[B1WC] tetragonal CaHF [P4/nmm]: theoretical energy gap = 3.65 eV
[HSE06+D3] rhombohedral Lu₂S₃ [R3̄m], in the unit cell of Sc₂S₃: theoretical energy gap = 2.64 eV; vs experimental value: unstrained Lu2S3 (R-3c): band gap 3.2 eV
[LDA (VWN)] hexagonal ZnAu₂Ga [P6₃/mmc]: theoretical energy gap = 0.00 eV
[HISS+SOC] LaIrCu [Imma]: theoretical energy gap = 0.00 eV
[HSE] cubic Pb₆SiS₈ [F4̄3m]: theoretical energy gap = 2.82 eV
[MN15] tetragonal BiOBr [P4/nmm], ε_biax = -1.5% in the (001) plane: theoretical energy gap = 4.86 eV; vs experimental value: unstrained BiOBr (P4/nmm): band gap 2.8 eV
[optB88-vdW] cubic RuZn [Pm3̄m]: theoretical energy gap = 0.00 eV
[GLLB-SC] monoclinic ordered Zr₂FePtSb₀.₅As₁.₅ [C2], ε_biax = -4.5% in the (100) plane: theoretical energy gap = 1.59 eV